r²SCAN run on C15 ZrMo2 [Fd-3m] finished: intrinsic resistivity at 300 K = 13.1 μΩ·cm
vdW-DF-cx run on ZrTiN2 [R-3m] (remark: doubtful: it includes the strain energy of another functional's geometry) finished: heat of formation = -2.17 eV per atom
LDA run on TiNi2Al [Fm-3m] finished: mean density of states in a window of roughly ±0.2 eV centred on EF = 0.837 states/eV per atom, mean Fermi velocity ⟨vF⟩ = 2.926 10⁵ m/s, polycrystalline shear modulus in the Voigt-Reuss-Hill approximation = 73.71 GPa, polycrystalline Young's modulus (Hill) = 196.5 GPa, second-order elastic constant C11 = 251.7 GPa, second-order elastic constant C12 = 168.8 GPa; vs observed: TiNi2Al (phase not stated): Young's modulus 262.3 GPa (reaction phase in brazed joint, nanoindentation)
PBEsol run on AuCs [Pm-3m, cubic] finished: second-order elastic constant C44 = 11.00 GPa, νH = 0.271, longitudinal wave speed cL in a polycrystal = 1.849 km/s, isotropic aggregate VS = 1.036 km/s, Debye temperature from elastic wave velocities = 104.3 K; vs observed: Debye temperature 72 K (CsCl type, 4.2 K, from recoil-free fraction relative to metallic Au, at 1 bar, 197Au Mössbauer spectroscopy)
PBEsol run on KMgSb [P4/nmm] finished: mean atomic volume = 31.3 Å^3/atom; vs observed: volume 31.65 Å³/atom (diffraction)
PBE run on ordered Hf0.75Zr0.25C [Pm-3m, cubic] finished: heat of formation = -0.98 eV per atom
r²SCAN run on Nb3Au [Pm-3n] finished: mean atomic volume = 17.7 Å^3/atom; vs observed: volume 17.73 Å³/atom (diffraction)
r²SCAN run on Cr [Im-3m], at 8 GPa finished: mean density of states in a window of roughly ±0.2 eV centred on EF = 0.602 states/eV per atom, mean Fermi velocity ⟨vF⟩ = 5.834 10⁵ m/s
r²SCAN run on B1 KCl finished: calculated direct gap Eg,dir = 5.845 eV; vs observed: band gap 8.5 eV (NaCl type)
r²SCAN run on AlCuTa2 [P4/mmm, tetragonal] finished: lowest zone-center optical phonon frequency (negative if imaginary) = 95.34 cm⁻¹
LDA run on B1 HfC finished: mean density of states in a window of roughly ±0.2 eV centred on EF = 0.144 states/eV per atom, direction-averaged Drude plasma frequency = 3.462 eV, product of resistivity and electron mean free path, averaged over directions = 28.24 10⁻¹⁶ Ω m²
PBEsol run on CuAu-ordered GaP0.5As0.5, (001)-plane biaxial strain: -1% finished: isotropic aggregate VS = 3.158 km/s, Debye temperature from elastic wave velocities = 377.9 K